1. copper [Fm-3m], -1% (001) biaxial strain: EAM (force field) volume 11.7 Å³/atom [experiment: unstrained Cu (Fm-3m): volume = 11.83 Å³/atom (diffraction)]
2. CuBa2Te3 [P-6]: r²SCAN unit-cell edge length a 8.060 angstrom, lattice parameter c 5.183 angstrom, theoretical density 4.106 g/cm^3, average nearest-neighbor distance 2.803 angstrom
3. Bi2LuN3 [Immm]: MACE-MPA-0 (machine-learned potential) lowest Γ-point phonon frequency excluding acoustic modes (imaginary reported as negative) -230.6 cm^-1
4. VBrCl [Cm], +1% uniaxial strain along [100]: PBE+D3(BJ) volume 22.4 Å³/atom
5. VTiO4 [C2/c]: HSE06+D3(BJ)-ATM maximum site-projected spin moment 0.843 μ_B
6. moissanite-6H (silicon carbide), P63mc starting geometry (form 1): LDA (remark: doubtful: it includes the strain energy of another functional's geometry) enthalpy of formation -0.30 eV atom⁻¹ [experiment: formation enthalpy = -65.2 kJ/mol (6H, 298 K)]
7. zinc silicon nitride [P3m1]: PET-OMat-S (machine-learned potential) enthalpy of formation -0.52 eV atom⁻¹
8. ordered In0.5Ga0.5As [P-4m2], fixed InGaP2 cell: PBE0 calculated energy band gap 1.85 eV [experiment: In0.5Ga0.5As (alloy, F-43m): band gap = 0.72 eV (polycrystal, 300 K, direct, n = 5e16 to 2.5e18 cm-3, photoconductivity)]
9. stannite Cu2ZnSiTe4 [I-42m]: GGA-PBEsol theoretical density 5.806 g/cm^3, average nearest-neighbor distance 2.553 angstrom, unit-cell edge length a 5.949 angstrom, lattice parameter c 11.81 angstrom, average nearest-neighbor distance at the 4-coordinate Zn site 2.655 angstrom [experiment: density = 5.77 g/cm³ (stannite, 300 K, X-ray), a = 5.972 Å (tetragonal)]
10. Al2Ta3Ti3C4 [P-3m1], -1.2% (0001) biaxial strain: GGA-PBE D(E) averaged from about 0.4 eV below to about 0.4 eV above EF 0.285 states/eV per atom, energy difference ΔE with respect to the unstrained lattice 5.339 meV/atom, mean in-plane stress (negative in compression) -5.367 GPa
11. TaNaSO2 [P4/mmm], -2% (110) biaxial strain: r²SCAN average electron effective mass 0.30 mₑ
12. PbRuO4 [Cmmm]: vdW-DF-cx D(E) averaged from about 0.4 eV below to about 0.4 eV above EF 0.532 states/eV per atom, maximum site-projected spin moment 1.117 μ_B
13. ordered EuSe0.5Te0.5 [R-3m], +1.6% (0001) biaxial strain: GGA-PBE ⟨vF⟩ 1.372 10⁵ m/s, maximum site-projected spin moment 6.613 μ_B, energy difference ΔE with respect to the unstrained lattice 2.800 meV/atom, mean in-plane stress (negative in compression) 1.037 GPa
14. ordered W0.25Mo0.75Te2 [Imm2]: optB88-vdW volume 27.2 Å³/atom
15. SrSb2V2O9 [Aea2]: PBE+U unit-cell edge length a 5.878 angstrom, lattice parameter b 22.41 angstrom, lattice parameter c 6.336 angstrom
16. ordered W0.125Mo0.875N [P2/m], +2% [100] uniaxial strain: GGA-PBE volume 10.2 Å³/atom